RuCo₈ (No. 139) by GGA-PBEsol → total magnetic moment per atom 1.5 Bohr magnetons per atom
CaTaO₂ (No. 12) by PET-OMat-S (machine-learned potential) → bulk modulus K 170 GPa
ReMoS₄, two-dimensional crystal by LDA → density of electronic states g(E) within roughly 0.2 eV on either side of the Fermi level 0.600 states/eV per atom
In₂B₂PSb₃ (No. 115) by N12 (remark: without LO-TO splitting) → ω_max(Γ) 532 cm⁻¹
Nb3Si5C8 (P3m1) by r²SCAN → lattice parameter along the a axis 3.182 angstrom, lattice parameter c 21.60 angstrom, crystallographic density D_x 4.517 g/cc, avg. NN distance r_NN 1.937 angstrom, min. Si–1NN distance 1.878 angstrom, longest center-to-vertex distance in the Si coordination polyhedron 1.956 angstrom
C₁₆H₈N₂ (No. 2), under 2 GPa pressure by DD-PBE0 → computed band gap 2.7 eV
Li₂Sn₂Se₃ (No. 12) by GGA-PBEsol → computed band gap 0.0 eV
purple plague (AuAl₂) (No. 225), +1% uniaxial deformation along [110] by LDA → density of electronic states g(E) within roughly 0.2 eV on either side of the Fermi level 0.294 states/eV per atom, Fermi velocity averaged over the Fermi surface 11.31 10⁵ m/s
Cd3SiS2F6 (P-3m1) by GLLB-SC → reciprocal of the direction-averaged inverse hole effective mass 1.863 m₀
Hf₃Ru (No. 223), lattice parameters set to Nb₃Ru values by LDA → density of electronic states g(E) within roughly 0.2 eV on either side of the Fermi level 1.113 states/eV per atom
Co₃Ni₅ (No. 119), lattice parameters set to Rh₃Ni₅ values by GGA-PBEsol → elastic stiffness coefficient c13 90.90 GPa, elastic stiffness coefficient c33 192.4 GPa, elastic stiffness coefficient c44 103.0 GPa, highest spin magnetic moment among all atomic sites 1.832 μ_B, Poisson's ratio (Hill) 0.244, v_L (polycrystal) 5.276 km s⁻¹
LiHfRhSn (No. 216) by LDA → volume 16 Å3/atom
FePt₆Cu (No. 123) by r²SCAN+SOC → total magnetic moment per atom 0.6 Bohr magnetons per atom; vs measured: FePt6Cu (alloy, Pm-3m): saturation moment per atom = 0.5125 μB (5 K, SQUID magnetization at 5 T)
NaGaPH (No. 186) by GGA-PBEsol → E_form -0.4 eV atom⁻¹
Cs₂CeI₆ (No. 225) by PET-OMat-S (machine-learned potential) (remark: without LO-TO splitting) → ω_max(Γ) 157 cm⁻¹
MgGa₂O₄ (No. 62) by MN12-SX → computed smallest direct gap 5.224 eV
Hg₂MgSeTe₂ (No. 156) by PET-OMat-S (machine-learned potential) → volume 34 Å3/atom
C5FeSe5 (C2/c) by rVV10 (remark: without LO-TO splitting) → ω_max(Γ) 1171 cm⁻¹
Na₂Bi₂O₂SSe (No. 35), ordered variant in Cmm2 by M06-SX → computed band gap 2.1 eV
Pb₂TiO₄ (No. 139) by RS-DDH → computed smallest direct gap 2.500 eV
XeF₂ (No. 139) by r²SCAN+D3(BJ) → E_form -0.6 eV atom⁻¹; vs measured: formation enthalpy = -164 kJ/mol, or -0.5666 eV/atom (solid, 298 K)
AgZnGaSe3 (Cm) by MGGAC → computed band gap 1.2 eV
Ge6Se5Te (C2/m), -1% biaxial strain in the (010) plane by GGA-PBEsol → ΔE vs. the undeformed cell 1.927 meV atom⁻¹, mean in-plane stress σ_∥ (positive = tensile) -1.411 GPa
AgZnAsO₄ (No. 82) by SevenNet-0 (machine-learned potential) → lowest zone-center optical phonon frequency (negative if imaginary) 50.89 cm⁻¹